Computed values

Task: estimate the LDA result for NiS (P$\bar{3}$m1, No. 164).
Answer: DOS within ~0.4 eV of E$_F$ 0.700 states/eV per atom

Q: What does MACE-MPA-0 (machine-learned potential) give for RbZrFeAs2 (I-4m2) (remark: doubtful: it relaxed to a cell whose proportions differ from the given one's by over 8%; without LO-TO splitting)?
A: The maximum zone-center phonon frequency (no LO-TO splitting) is 218 cm^-1.

Q: What does LDA give for a freestanding sheet of WS$_2$ (P6$_3$/mmc, No. 194) (2-layer)?
A: The calculated electronic band gap is 1.3 eV.
Experimentally, WS2 (monolayer, P63/mmc) has an optical gap of 1.96 eV (monolayer, 300 K, photoluminescence).

Task: estimate the PBE+D3(BJ) result for a freestanding sheet of ordered In$_{0.5}$Ga$_{0.5}$S (R3m, No. 160) (2-layer).
Answer: CBM effective mass 0.21 m₀

Q: What does LDA give for the (100) surface plane of Au (I4/mmm, No. 139) (5.1-Å-thick slab)?
A: The workfunction is 5.2 eV.
In experiments on Au (Fm-3m), the work function is 5.22 eV ((100) face).

Q: What does PET-MAD-S 1.6 (machine-learned potential) give for a neutral S vacancy in tetragonal SiS2 (I-42d) (24-atom cell, Si-rich)?
A: The E$_{form}$ is 1.3 eV.

Q: What does HSE06@PBE give for the (100) surface plane of ordered In$_{0.5}$Al$_{0.5}$N (Pmn2$_1$, No. 31) (4.9-Å-thick slab)?
A: The calculated lowest direct bandgap is 1.860 eV.
Experimentally, In0.5Al0.5N (alloy, wurtzite, P63mc) has an optical gap of 2.56 eV (film, sputtered on sapphire, degenerate n-type 10^20-10^21 cm-3, Burstein-Moss shifted).

Q: What does PBE give for the (010) surface of BiSeI (Pnma) (8.4 Å film)?
A: The valence band maximum below the vacuum level is 5.7 eV.
In the lab, BiSeI (Pnma) shows an ionisation energy of 6.3 eV (approximate; BiOI contamination observed on sample surface).

Task: estimate the PBE+D3(BJ) result for the (0001) surface plane of corundum-type In$_2$O$_3$ (R$\bar{3}$c, No. 167) (7.3-Å-thick slab) (remark: doubtful: it includes the strain energy of another functional's geometry).
Answer: specific surface energy 1.3 J/m²

Task: estimate the LDA result for the (11$\bar{2}$0) surface plane of GaAlAsSb (R3m, No. 160) (8.3-Å-thick slab).
Answer: valence band maximum below the vacuum level 5.1 eV

Task: estimate the PET-OMAD-S (machine-learned potential) result for AuSn2 (Pbca).
Answer: V/N 24 Å3/atom
In the lab, it shows a volume of 23.88 Å³/atom (diffraction).

Task: estimate the LDA result for Hf incorporated on the Ti sublattice (Hf$_{Ti}$) in C54 TiSi$_2$ (1/12 substitution) (remark: doubtful: it includes the strain energy of another functional's geometry).
Answer: substitutional energy 0.4 eV

Q: What does PET-OMat-S (machine-learned potential) give for Sc4InN5 (I4/mmm)?
A: The second-order elastic constant C$_{44}$ is 135.5 GPa.

Task: estimate the rev-vdW-DF2 result for As incorporated on the Te sublattice (As$_{Te}$) (next to 6 Ge) in Sc$_2$Ge$_2$Te$_5$ (P$\bar{3}$m1, No. 164) (1/20 substitution).
Answer: lattice parameter along the a axis 4.138 Å, average bond length at the dopant site (6 nearest neighbors) 2.761 Å and ΔV$_{atom}$/V$_{atom}$ -1.853 %

Task: estimate the HSE06@PBE result for Te incorporated on the I sublattice (Te$_{I}$) in a sheet of NbS$_2$I$_2$ (dopant: Te, 8.33%).
Answer: calculated widest band gap in the vicinity of the Fermi level 1.299 eV, calculated HOMO-LUMO energy gap ΔE$_{HL}$ 0.980 eV, net spin magnetisation per cell 1 μB and largest local magnetic moment (spin contribution) 0.284 μB

Task: estimate the PBE result for the (110) surface of CrAu4 (I4/m) (13.9 Å film).
Answer: mean nearest-neighbor separation 2.837 Å, slab thickness d between the centres of the outermost atoms 12.65 Å and minimum distance between any two atoms 2.775 Å